Calculated properties

HSE06 run on Sr5MgO6 (C2/m, monoclinic) finished: calculated minimum vertical band gap = 5.021 eV
PBEsol run on InAlP2 (P3m1, trigonal), under biaxial strain of +3% in the (0001) plane, other dimensions fixed finished: ΔE vs. the undeformed cell = 21.70 meV per atom, average in-plane stress (tensile positive) = 4.791 GPa
HSE06+D3 run on SiSe2 (P21/c, monoclinic) finished: calculated density = 3.715 g/cm³, average nearest-neighbour interatomic distance = 2.272 angstrom, unit cell dimension a = 6.671 angstrom, lattice constant b = 8.284 angstrom, cell length c = 6.184 angstrom, conventional unit cell angle β = 103.3 deg; vs measured: SiSe2 (Ibam): density 3.65 g/cm³
r²SCAN run on Ti2W (P-3m1, trigonal) finished: density of electronic states g(E) within roughly 0.2 eV on either side of the Fermi level = 1.332 states/eV per atom, mean Fermi velocity ⟨v_F⟩ = 2.895 10⁵ m/s, polarization-averaged intraband plasma energy = 5.201 eV, basal-plane Drude plasma energy ħω_p = 4.426 eV, Drude ħω_p (c-axis component) = 6.480 eV, directionally averaged resistivity–mean free path product = 7.090 10⁻¹⁶ Ω m²
SOGGA run on YCuMo2O8 (P-1, triclinic) finished: enthalpy of formation = -2.15 eV per atom
BLYP run on NiAs-type SnCu finished: volume = 21.1 Å³/atom; vs measured: volume 19.33 Å³/atom (diffraction)
r2SCAN+D3(BJ)-ATM run on Ca2Cd2AsS2Cl (Imm2, orthorhombic), lattice parameters set to Ca2Mg2AsS2Cl values (remark: doubtful) finished: mean clamped-ion dielectric constant = 6.926, isotropically averaged refractive index n(λ → ∞) = 2.632
PBEsol run on LiZrPtIn (F-43m) finished: average electron effective mass = 1.41 m0